{"formula": "VTiC2", "sg": "No. 166", "xc": "DFT-PBE", "volume [Å³ per atom]": 9.5}
{"formula": "rock-salt europium telluride", "sg": "No. 225", "xc": "DFT-PBE", "volume [Å³ per atom]": 35.0, "expt.": "volume 35.68 Å³/atom (diffraction)"}
{"formula": "Rb2BiCuCl6", "sg": "Fm-3m", "xc": "HSEsol", "calculated band gap [eV]": 2.09}
{"formula": "Ce2CN4", "sg": "No. 164", "xc": "r²SCAN+rVV10", "shear modulus [GPa]": 20, "Young's modulus [GPa]": 56}
{"formula": "Na2RbBN2", "sg": "No. 139", "xc": "DFT-r2SCAN", "density [g/cm³]": 3.00, "energy above competing phases [meV/atom]": -47, "cohesive energy [eV/atom]": 3.76}
{"formula": "Na4CaP2", "sg": "R-3m", "xc": "DFT-r2SCAN", "volume [Å³ per atom]": 22.4}
{"formula": "Sc3Li3Te2O12", "sg": "No. 146", "xc": "G0W0 with the Bethe-Salpeter equation (from r²SCAN)", "energy of the lowest direct exciton by G0W0 and the Bethe-Salpeter equation [eV]": 5.28, "calculated binding energy of the exciton that the optical gap counts [eV]": 1.17}
{"formula": "YFr2Br5", "sg": "No. 123", "xc": "r²SCAN+rVV10", "net magnetic moment [μB per atom]": 0.00}
{"formula": "TeO2", "sg": "Ama2", "xc": "DFT-HSE06", "calculated band gap [eV]": 4.68, "expt.": "TeO2 (α, P41212): optical gap 3.75 eV"}
{"formula": "LiNdS2", "sg": "Cm", "xc": "DFT-r2SCAN", "density [g/cm³]": 3.91, "energy above competing phases [meV/atom]": 84}
{"formula": "AgLaOSe", "sg": "No. 129", "xc": "DD-r²SCANH with spin-orbit coupling", "excess of the least direct gap over the band gap by DD-r2SCANH [eV]": 0.00}
{"formula": "IrCuS2", "sg": "No. 62", "xc": "DFT-r2SCAN", "bulk modulus [GPa]": 115}
{"formula": "Ir2BiAsS2", "sg": "No. 4", "xc": "r²SCAN+rVV10", "volume [Å³ per atom]": 17.9}
{"formula": "CaCO3 (calcium carbonate)", "sg": "No. 190", "xc": "DFT-HSE06", "net magnetic moment [μB per atom]": 0.00}
{"formula": "As2Se3", "sg": "P-3m1", "xc": "r²SCAN+rVV10", "volume [Å³ per atom]": 23.4, "expt.": "As2Se3 (P21/c): volume 25.93 Å³/atom (diffraction)"}
{"formula": "PdP3", "sg": "Im-3", "xc": "DFT-r2SCAN", "net magnetic moment [μB per atom]": 0.00}